Computed values

Within DFT-r2SCAN, TiMoPt2 (space group Cmcm) is found to have an atomic volume of 15.2 Å³/atom.

Co2Rh4Be2Al3 (space group No. 139) was studied in DFT-r2SCAN, where its atomic volume equals 11.9 Å³/atom.

CdTe (space group No. 58) was studied in r²SCAN+rVV10, where its atomic volume equals 34.0 Å³/atom. In experiments on CdTe (F-43m), the volume is 34.01 Å³/atom (diffraction).

NaMgAlIrO6 (space group No. 5) was studied in r²SCAN+rVV10, where its atomic volume equals 12.3 Å³/atom.

Within DFT-r2SCAN, Ca2TbCr3Te4 (space group No. 99) is found to have an atomic volume of 26.7 Å³/atom.

Ag3GaSiO5 (space group No. 33) was studied in DFT-r2SCAN, where its atomic volume equals 13.5 Å³/atom.

CeCoB4 (space group No. 65) was studied in DFT-r2SCAN, where its atomic volume equals 10.0 Å³/atom.

Within r²SCAN+rVV10, Y2ZrGeSe6 (space group P21/c) (no spin) is found to have an atomic volume of 23.1 Å³/atom.

CaBiFeO4 (space group Pca21) was studied in r²SCAN+U, where its atomic volume equals 13.2 Å³/atom.

Ca2Ni6AlO14 (space group P21/m) was studied in DFT-r2SCAN, where its atomic volume equals 11.6 Å³/atom.

Within DFT-r2SCAN, perovskite MnVO3 is found to have an atomic volume of 9.8 Å³/atom.

FeGeS2 (space group Pnma) was studied in r²SCAN+rVV10, where its atomic volume equals 21.0 Å³/atom.

YMn2IrPd2 (space group No. 47) was studied in DFT-r2SCAN, where its atomic volume equals 16.2 Å³/atom.

Within DFT-r2SCAN, BaZn3O4 (space group Pmn21) is found to have an atomic volume of 14.2 Å³/atom.

Within r²SCAN+rVV10, Ba3Zn2O5 (space group No. 14) is found to have an atomic volume of 17.1 Å³/atom.

Within DFT-r2SCAN, In7Si2 (space group R-3m) is found to have an atomic volume of 26.8 Å³/atom.